Calculated properties

Q: What does DFT (PBEsol) give for PuO (R-3m, #166)?
A: The elastic constant C44 is 139.5 GPa, the largest spin moment on one atom is 4.221 μB, the Poisson's ratio (Hill average) is 0.248, the longitudinal speed of sound in a polycrystal is 4.396 km/s, the transverse speed of sound in a polycrystal is 2.546 km/s and the elastic Debye temperature is 348.4 K.

Q: What does hybrid DFT (HSE06) give for Al4Ni3Ag (P-4m2, #115) (uniaxial strain ∥ [001]: +1.6%, transverse dimensions constant)?
A: The computed band gap is 0.00 eV.

Task: estimate the DFT (PBEsol) result for Rb2MgH4 (I4/mmm, #139).
Answer: hole mass (harmonic mean over directions) 1.387 m_e

Task: estimate the GLLB-SC result for a 2D form of InI3.
Answer: computed smallest direct gap 3.415 eV

Task: estimate the hybrid DFT (HSE06) result for C14 TiCr2 (P63/mmc, #194) (-2% (0001) biaxial strain).
Answer: computed band gap 0.00 eV

Q: What does RPA@r2SCAN give for YGe2 (P6/mmm, #191)?
A: The energy of formation is -0.48 eV/atom.

Q: What does DFT (LDA) give for C4H12Br4CuN2 (C2/c) (at 12 GPa)?
A: The largest spin moment on one atom is 0.377 μB.

Task: estimate the WC result for β1-Cu3Al (Fm-3m, #225).
Answer: computed band gap 0.00 eV

Q: What does GFN1-xTB (tight binding) give for rock-salt PbTe (Fm-3m, #225)?
A: The elastic Debye temperature is 247.2 K.
As measured, PbTe (Fm-3m) has a Debye temperature of 168 K (rocksalt, single crystal, calorimetric, thermal relaxation calorimetry).

Q: What does DFT (r2SCAN) give for NbMn3Ga2C2 (P3m1, #156) ((11-20)-layered antiferromagnetic order)?
A: The net moment is 0.00 μB/atom.

Task: estimate the PET-OMAD-S (machine-learned potential) result for Ta4Ti3W (P4/mmm, #123).
Answer: lowest optical phonon at the zone centre (negative if imaginary) 43.86 cm⁻¹

Task: estimate the DFT (LDA) result for Mn3Si (Pm-3n, #223) (under an applied pressure of 4 GPa).
Answer: net moment 0.30 μB/atom

Q: What does vdW-DF3-opt2 give for Na3LiO4 (Amm2, #38)?
A: The volume is 13.9 Å³/atom.

Task: estimate the rVV10 result for C4H8N2O3 (P21, #4) (under an applied pressure of 2 GPa).
Answer: computed smallest direct gap 4.292 eV

Task: estimate the DFT (r2SCAN) result for AgSn4 (Ccce, #68) (remark: without LO-TO splitting).
Answer: top optical phonon 136 cm-1

Q: What does DFT (r2SCAN) give for BaPbTi2O6 (Amm2, #38) (under an applied pressure of 5 GPa)?
A: The volume is 12.3 Å³/atom.

Q: What does DFT (LDA) give for C4H6 (C2/m)?
A: The mean electron mass is 0.68 m_e.

Task: estimate the hybrid DFT (HSE06) result for Ag6Si2O7 (P2/c, #13).
Answer: computed smallest direct gap 1.705 eV

Task: estimate the hybrid DFT (HSE06) result for PbLaFeSnO6 (Pc) (remark: not the ground state).
Answer: density 7.970 g/cm³, mean distance to the nearest neighbour 2.117 Å, lattice constant a 5.650 Å, lattice constant b 5.691 Å, lattice constant c 9.775 Å and β of the conventional cell 125.2 °

Q: What does DFT (r2SCAN) give for CsRbF4 (I41/amd, #141)?
A: The energy of formation is -1.87 eV/atom.

Task: estimate the PBEsol+SOC result for Fe6SnSi (P4/mmm, #123) ((100)-layered antiferromagnetic order).
Answer: density of states within about 0.2 eV of the Fermi level 1.058 states/eV per atom, largest spin moment on one atom 2.664 μB, largest orbital moment on one atom, in size 0.065 μB and energy relative to the ferromagnetic start 91.51 meV per Fe atom

Task: estimate the EAM (force field) result for FeCo3Pt (P21/m, #11) (under an applied pressure of 4 GPa).
Answer: volume 11.5 Å³/atom

Q: What does DFT (LDA) give for NbAg3 (P4/nmm, #129)?
A: The volume is 16.3 Å³/atom.

Task: estimate the MACE-MPA-0 (machine-learned potential) result for SrCd4O5 (C2/m, #12) (remark: without LO-TO splitting).
Answer: top optical phonon 418 cm-1